DFT results

## Mg4Pd7Bi in P4/nmm
PBEsol results
average volume per atom: 17 Å³/atom

## Tl2Ba5Mn5(SO4)12 in P2
r2SCAN+U results
average volume per atom: 14 Å³/atom

## Al2Ge2O7 in P-1
r2SCAN results
average volume per atom: 9 Å³/atom
experimental value: Al2Ge2O7 (C2/c): volume = 11.39 Å³/atom (diffraction)

## NH4Be2(BO3)F2 in R3
r2SCAN+rVV10 results
average volume per atom: 8 Å³/atom

## MnIn14GeTe8Se16 in Cm
r2SCAN+rVV10 results
average volume per atom: 33 Å³/atom

## YSc12Zr6Pt45 in R3m
r2SCAN results
average volume per atom: 16 Å³/atom

## Pd4V3Mo4N5 in P-6m2
r2SCAN results
average volume per atom: 11 Å³/atom

## Hg3Cd4O6(OH)Cl in C2/m
r2SCAN+rVV10 results
average volume per atom: 15 Å³/atom